Calculated properties

compound & measured & theory & volume per atom [Å³/atom] \\
\hline
gudmundite (FeSbS) & volume = 16.63 Å³/atom (diffraction) & DFT (PBE) & 17 \\